{"compound": "calcite-type GaBO3", "space_group": "R-3c", "system": "+1.6% uniaxial strain along [0001]", "method": "PET-MAD-S 1.6 (machine-learned potential)", "lattice thermal conductivity (κxx + κyy + κzz)/3 at 300 K [W/(m K)]": 13.97, "κL (⊥ c, 300 K) [W/(m K)]": 13.56, "c-axis lattice thermal conductivity at 300 K [W/(m K)]": 14.80, "isotropic average of the lattice thermal conductivity tensor at 300 K in the absence of isotopic disorder [W/(m K)]": 14.23}
{"compound": "Ca3BN3", "space_group": "P4/mmm", "method": "rSCAN", "remark": "doubtful: it includes the strain energy of another functional's geometry", "ΔEf [eV per atom]": -1.30}
{"compound": "LaNi₂B₂C (lanthanum nickel borocarbide)", "space_group": "I4/mmm", "system": "in the unit cell of LaIr₂B₂C", "method": "DFT-HSE06", "lowest q = 0 optical phonon frequency ν_opt (minus sign if imaginary) [cm^-1]": 114.6}
{"compound": "WHf3Se8", "space_group": "P-6m2", "system": "on the lattice of WHf3S8", "method": "DFT (LDA)", "density of states within about 0.4 eV of the Fermi energy [states/eV per atom]": 0.279}
{"compound": "Co₂Si (dicobalt silicide)", "space_group": "P6̄2m", "system": "in the unit cell of Pd₂Si", "method": "DFT-r2SCAN", "remark": "without LO-TO splitting", "highest phonon wavenumber at q = 0 (without LO–TO splitting) [cm^-1]": 355}
{"compound": "AuGeTaO₅", "space_group": "C2/c", "method": "DFT-PBEsol", "lowest q = 0 optical phonon frequency ν_opt (minus sign if imaginary) [cm^-1]": -131.6, "average ε∞": 5.300, "n∞ (orientational average)": 2.302}
{"compound": "RuCo3", "space_group": "R-3m", "method": "HISS", "computed band gap [eV]": 0.00}
{"compound": "BiTl₂YSe₄", "space_group": "P2/m", "method": "DFT-r2SCAN", "average ε∞": 10.47, "n∞ (orientational average)": 3.235}
{"compound": "Sc₄PSe₃", "space_group": "Pm3̄m", "system": "-1% biaxial strain parallel to (111)", "method": "DFT-PBEsol", "remark": "doubtful", "density of states within about 0.2 eV of the Fermi energy [states/eV per atom]": 0.458}
{"compound": "Al₂In₂N₃As", "space_group": "Cm", "method": "DFT-HSE06", "cell volume per atom [Å^3/atom]": 15.5}
{"compound": "ordered ZnSe₀.₂₅Te₀.₇₅", "space_group": "R3m", "method": "DFT-PBEsol", "Debye temperature from elastic constants [K]": 233.6}
{"compound": "V6Mo3MnCr2", "space_group": "Cmmm", "system": "+2.4% uniaxial strain along [010]", "method": "HSE12s+SOC", "computed band gap [eV]": 0.00}
{"compound": "NbSnS2Se2", "space_group": "P-6m2", "system": "at 0.5 GPa", "method": "rVV10", "remark": "without LO-TO splitting", "highest phonon wavenumber at q = 0 (without LO–TO splitting) [cm^-1]": 348}
{"compound": "GaInBP₃", "space_group": "P3m1", "system": "uniaxial strain ε = -1% along [0001]", "method": "AM05", "strain energy Es [meV per atom]": 1.138, "uniaxial stress σ (positive in tension) [GPa]": -1.923}
{"compound": "NbBiPb₂O₆", "space_group": "P4/mmm", "method": "DFT-r2SCAN", "cell volume per atom [Å^3/atom]": 15.2}
{"compound": "Mn3Ni", "space_group": "Pm-3m", "method": "HISS", "remark": "doubtful", "density of states within about 0.2 eV of the Fermi energy [states/eV per atom]": 0.552, "average vF [10⁵ m/s]": 4.823}
{"compound": "NbZrC₂", "space_group": "R3̄m", "method": "MS2", "density of states within about 0.2 eV of the Fermi energy [states/eV per atom]": 0.310, "average vF [10⁵ m/s]": 6.556}
{"compound": "HfSr₆O₈", "space_group": "Fm3̄m", "method": "revTPSS", "remark": "doubtful: it includes the strain energy of another functional's geometry", "ΔEf [eV per atom]": -2.97}
{"compound": "orthorhombic zinc monoarsenide", "system": "uniaxial strain ε = -0.8% along [010]", "measured": "unstrained ZnAs (Pbca): band gap = 0.9 eV (diffuse reflectance)", "method": "DFT-PBEsol", "computed band gap [eV]": 0.21}
{"compound": "CdHf3N4", "space_group": "Pm-3m", "method": "BEEF-vdW", "ΔEf [eV per atom]": -1.11}
{"compound": "Sc₂S₃ (scandium(III) sulfide)", "space_group": "R3̄", "method": "DFT-r2SCAN", "static dielectric constant ε0": 18.8}
{"compound": "ordered Ca₂AsBr₀.₅I₀.₅", "space_group": "R3̄m", "method": "SevenNet-0 (machine-learned potential)", "cell volume per atom [Å^3/atom]": 30.3}
{"compound": "SnCs₂Cl₄I₂", "space_group": "I4/mmm", "method": "DFT-r2SCAN", "cell volume per atom [Å^3/atom]": 36.8}
{"compound": "In₂H₂O₂SeS", "space_group": "Pm", "method": "DFT-PBEsol", "remark": "doubtful", "average ε∞": 5.354, "n∞ (orientational average)": 2.314}
{"compound": "AuMo₄C₂As", "space_group": "P6̄m2", "method": "DFT (LDA)", "density of states within about 0.2 eV of the Fermi energy [states/eV per atom]": 0.612}
{"compound": "NaAlMo₂O₈ (sodium aluminum molybdate)", "space_group": "P3̄m1", "measured": "NaAlMo2O8 (monoclinic, C2/c): optical gap = 4.5 eV (ceramic, diffuse reflectance)", "method": "LDA+U", "computed minimum direct band gap [eV]": 4.359}
{"compound": "Ga2B3As3Sb2", "space_group": "Imm2", "method": "DFT-r2SCAN", "density of states within about 0.2 eV of the Fermi energy [states/eV per atom]": 0.042}
{"compound": "BeKSb", "space_group": "P6₃/mmc", "method": "PET-OMat-S (machine-learned potential)", "C44 [GPa]": 12.89, "polycrystalline Poisson's ratio ν (Hill average)": 0.211, "polycrystalline P-wave velocity [km/s]": 4.335, "transverse wave speed cT in a polycrystalline solid [km/s]": 2.624, "Debye temperature from elastic constants [K]": 284.0}
{"compound": "CdO", "space_group": "F-43m", "measured": "CdO (Fm-3m): volume = 12.95 Å³/atom (diffraction)", "method": "DFT-PBEsol", "cell volume per atom [Å^3/atom]": 16.3}
{"compound": "GaV", "space_group": "P2₁/m", "method": "DFT-r2SCAN", "cell volume per atom [Å^3/atom]": 13.8}
{"compound": "CsNaTe", "space_group": "P-6m2", "method": "DFT-PBEsol", "static dielectric constant ε0": 9.8}
{"compound": "Sn₃CdZnO₈", "space_group": "Cm", "system": "ε = +1.5% along [010], all other strain components zero", "method": "DFT-HSE06", "computed minimum direct band gap [eV]": 2.917}